First-principles data

With DFT (r2SCAN), we obtain for hexagonal close-packed Al a cell parameter a of 2.821 Å, a unit-cell edge length c of 4.632 Å, a theoretical density of 2.807 g cm⁻³ and a nearest-neighbor distance averaged over all atoms of 2.821 Å. Experiment gives Al (fcc, Fm-3m) a density of 2.7 g/cm³.

Calculations on Ta3C2Si (#164) with DFT-PBEsol yield a mean density of states in a window of roughly ±0.2 eV centred on EF of 0.452 states/eV per atom.

Calculations on Al4PAs3 (#215) (+2% uniaxial strain along [001], other dimensions held) with DFT (r2SCAN) yield an energy relative to the unstrained structure of 3.291 meV atom⁻¹ and a σ (uniaxial, tension positive) of 2.404 GPa.

Calculations on Mg4PdZn (#12) (-0.5% uniaxial strain along [010]) with DFT-PBE yield a maximum first-shell Pd–neighbour separation r_max of 2.766 Å.

Calculations on an atomically thin sheet of Bi2AsSb3Se4Te5 (-2.4% uniaxial strain along a shortest lattice vector) with DFT (LDA) yield a cell parameter a of 3.992 Å, a unit-cell parameter b of 21.45 Å, a nearest-neighbor distance averaged over all atoms of 2.865 Å, a vertical distance between the top and bottom atoms of 7.152 Å, a shortest Se–neighbor distance in the first coordination shell of 2.770 Å and a maximum first-shell Se–neighbour separation r_max of 3.059 Å.

With HSE06@PBE, we obtain for ZnSiSe3 (Cm) (at 0.5 GPa) a calculated VBM–CBM gap of 1.16 eV.

Calculations on anatase-type SnO2 (I41/amd) with MACE-MPA-0 (machine-learned potential) yield an energy difference ΔE with respect to the P63/mmc phase of -393.5 meV atom⁻¹.

Calculations on YSc2In2N5 (#160) with PET-OMAD-S+D3(BJ) (machine-learned potential) yield a volume per atom of 12.0 Å³/atom.

With DFT (r2SCAN), we obtain for anatase HfO2 (I41/amd) (remark: doubtful: it includes the strain energy of another functional's geometry) an energy difference ΔE with respect to the Pbca phase of 19.27 meV atom⁻¹.

Calculations on tetragonal ZrO2 with DFT-PBEsol yield a volume per atom of 11.0 Å³/atom. When it is measured, the volume is 11.13 Å³/atom (diffraction).

Calculations on GeBi2S2Te2 (#119) with PBE0 yield a calculated min. direct gap of 0.564 eV.

With DFT-PBE, we obtain for MnCuCd2 (#123) (-1.2% biaxial strain in the (001) plane) (remark: doubtful) an energy relative to the unstrained structure of 0.567 meV atom⁻¹.

With PBE0, we obtain for cubic PbTiO3 (#221) a calculated VBM–CBM gap of 3.41 eV.

With SevenNet-0 (machine-learned potential), we obtain for Fe6SnGe2Si3 (#156) a volume per atom of 14.0 Å³/atom.

With r2SCAN+rVV10, we obtain for GeSb2S2Te2 (#160) a calculated min. direct gap of 0.673 eV.

Calculations on InGa3P3As (#38) with DFT (r2SCAN) yield a cell parameter a of 3.967 Å, a unit-cell parameter b of 7.951 Å, a unit-cell edge length c of 11.26 Å, a theoretical density of 4.598 g cm⁻³ and a nearest-neighbor distance averaged over all atoms of 2.392 Å.

Calculations on PbTe (#194) with GFN1-xTB (tight binding) yield an E − E_rocksalt of 2.25 meV atom⁻¹.

With RPBE+D3, we obtain for InGaAs2 (#115) (on the lattice of InGaP2) a calculated min. direct gap of 0.512 eV. In experiments on unstrained Ga0.5In0.5As (alloy, F-43m), the band gap is 0.75 eV.

Calculations on Y2ScInN4 (R3m) with DFT-PBEsol yield a volume per atom of 13.1 Å³/atom.

With PBE+D3(BJ), we obtain for PtSSe (#156) (P3m1 order with 60% unlike pairs) a volume per atom of 18.4 Å³/atom.

Calculations on NaBr (#194) (started as P-62m) with revPBE yield a bulk modulus K of 17 GPa. In the lab, NaBr (Fm-3m) shows a bulk modulus of 19.9 GPa (298 K).

With DFT-PBE, we obtain for LiMgP (#129) a volume per atom of 18.9 Å³/atom.

Calculations on In3GaP4 (#217) with DFT-PBEsol yield a softest optical mode frequency at q = 0 (negative if unstable) of 34.82 cm^-1.

Calculations on In3GaAs2P2 (R3m) with DFT (LDA) yield a volume per atom of 25.1 Å³/atom.